Calculated properties

crystal; symmetry; functional; remark; result; observed
ReClF4; Cm; r2SCAN+rVV10; -; "maximum atomic magnetic moment μ_max 0.83 μB; magnetisation μ_0M 0.00 T; lowest energy among non-FM spin configurations, referenced to FM -47 meV per magnetic atom"; -
Ca2LuI6; P2/m; r2SCAN+rVV10; -; "maximum atomic magnetic moment μ_max 0.38 μB; magnetisation μ_0M 0.00 T; lowest energy among non-FM spin configurations, referenced to FM -15 meV per magnetic atom"; -
Sr2NiWO6; I4/m; r2SCAN meta-GGA; -; "maximum atomic magnetic moment μ_max 1.66 μB; magnetisation μ_0M 0.00 T; lowest energy among non-FM spin configurations, referenced to FM -24 meV per magnetic atom"; ordered moment 1.9 μB (tetragonal B-site ordered double perovskite, for Ni, 1.5 K, neutron powder diffraction)
NaMn3O6; C2/m; r2SCAN+U; -; "maximum atomic magnetic moment μ_max 3.36 μB; magnetisation μ_0M 0.00 T; lowest energy among non-FM spin configurations, referenced to FM -9 meV per magnetic atom"; -
UBi2; P4/nmm; r2SCAN+rVV10; -; "maximum atomic magnetic moment μ_max 2.49 μB; magnetisation μ_0M 0.00 T; Fermi-level spin polarization magnitude 0.0 %; lowest energy among non-FM spin configurations, referenced to FM -41 meV per magnetic atom"; ordered moment 2.1 μB (for U, 80 K)
CaCu2MnO6; C2/m; r2SCAN+U; -; "maximum atomic magnetic moment μ_max 2.66 μB; magnetisation μ_0M 0.00 T; lowest energy among non-FM spin configurations, referenced to FM -47 meV per magnetic atom"; -
Rb2MnV2O6Cl2; Cm; r2SCAN+U; -; "maximum atomic magnetic moment μ_max 4.10 μB; magnetisation μ_0M 0.00 T; lowest energy among non-FM spin configurations, referenced to FM -22 meV per magnetic atom"; -
Mn2Ni2GeSb; P-4m2; r2SCAN meta-GGA; -; "maximum atomic magnetic moment μ_max 3.79 μB; magnetisation μ_0M 0.91 T; Fermi-level spin polarization magnitude 35 %; lowest energy among non-FM spin configurations, referenced to FM 154 meV per magnetic atom"; -
Cr3SeI7; P3m1; r2SCAN+rVV10; -; "maximum atomic magnetic moment μ_max 2.99 μB; magnetisation μ_0M 0.30 T; lowest energy among non-FM spin configurations, referenced to FM 2 meV per magnetic atom"; -
EuBeSiO4; Cc; GGA-PBE; -; "maximum atomic magnetic moment μ_max 6.72 μB; magnetisation μ_0M 0.95 T; lowest energy among non-FM spin configurations, referenced to FM 1 meV per magnetic atom"; -
RuMoF6; Fm-3m; r2SCAN+U; -; "maximum atomic magnetic moment μ_max 1.71 μB; magnetisation μ_0M 0.00 T"; -
CdMnIn4S8; R3m; r2SCAN+rVV10; -; "maximum atomic magnetic moment μ_max 4.32 μB; magnetisation μ_0M 0.00 T; lowest energy among non-FM spin configurations, referenced to FM -13 meV per magnetic atom"; -
NaTi2Se2S; P-3m1; r2SCAN meta-GGA; -; "maximum atomic magnetic moment μ_max 0.67 μB; magnetisation μ_0M 0.00 T; Fermi-level spin polarization magnitude 0.0 %; lowest energy among non-FM spin configurations, referenced to FM -29.5 meV per magnetic atom"; -
YCo3Ni2; P6/mmm; GGA-PBE; -; "maximum atomic magnetic moment μ_max 1.57 μB; magnetisation μ_0M 0.70 T; Fermi-level spin polarization magnitude 73 %; lowest energy among non-FM spin configurations, referenced to FM 38 meV per magnetic atom"; -
Na5CrCl8; Cmmm; r2SCAN+U+rVV10; the magnetic order is undecided; "maximum atomic magnetic moment μ_max 2.76 μB; magnetisation μ_0M 0.11 T; lowest energy among non-FM spin configurations, referenced to FM 0.0 meV per magnetic atom"; -
Cu2MgO4; Fd-3m; r2SCAN+rVV10; -; "maximum atomic magnetic moment μ_max 1.05 μB; magnetisation μ_0M 0.66 T; lowest energy among non-FM spin configurations, referenced to FM 8 meV per magnetic atom"; -
Sr3Co2O5Cl2; Fmmm; r2SCAN+U; -; "maximum atomic magnetic moment μ_max 2.82 μB; magnetisation μ_0M 0.00 T; lowest energy among non-FM spin configurations, referenced to FM -192 meV per magnetic atom"; -
γ-TiFeH2; Cmmm; GGA-PBE; -; "maximum atomic magnetic moment μ_max 1.05 μB; magnetisation μ_0M 0.00 T; Fermi-level spin polarization magnitude 0.0 %; lowest energy among non-FM spin configurations, referenced to FM -40 meV per magnetic atom"; -
Li7Mn2Fe7O16; P1; r2SCAN meta-GGA; -; "maximum atomic magnetic moment μ_max 3.86 μB; lowest energy among non-FM spin configurations, referenced to FM -359 meV per magnetic atom"; -
BaNiF4; R3m; r2SCAN meta-GGA; the magnetic order is undecided; "maximum atomic magnetic moment μ_max 1.68 μB; magnetisation μ_0M 0.09 T; lowest energy among non-FM spin configurations, referenced to FM -67 meV per magnetic atom"; BaNiF4 (orthorhombic, Cmc21): ordered moment 1.96 μB (for Ni, 4.2 K)
CoSO4·H2O; C2/c; GGA-PBE; -; "maximum atomic magnetic moment μ_max 2.50 μB; magnetisation μ_0M 0.00 T; lowest energy among non-FM spin configurations, referenced to FM -19 meV per magnetic atom"; -
FeCrO3; R-3; r2SCAN+rVV10; -; "maximum atomic magnetic moment μ_max 3.76 μB; magnetisation μ_0M 0.48 T; lowest energy among non-FM spin configurations, referenced to FM -216 meV per magnetic atom"; -
Hf2MnCo4Sn; Fd-3m; r2SCAN meta-GGA; -; "maximum atomic magnetic moment μ_max 3.57 μB; magnetisation μ_0M 0.71 T; Fermi-level spin polarization magnitude 100 %; lowest energy among non-FM spin configurations, referenced to FM 70 meV per magnetic atom"; -
CoPd2; Immm; r2SCAN meta-GGA; -; "maximum atomic magnetic moment μ_max 2.28 μB; magnetisation μ_0M 0.77 T; Fermi-level spin polarization magnitude 59 %; lowest energy among non-FM spin configurations, referenced to FM 71 meV per magnetic atom"; -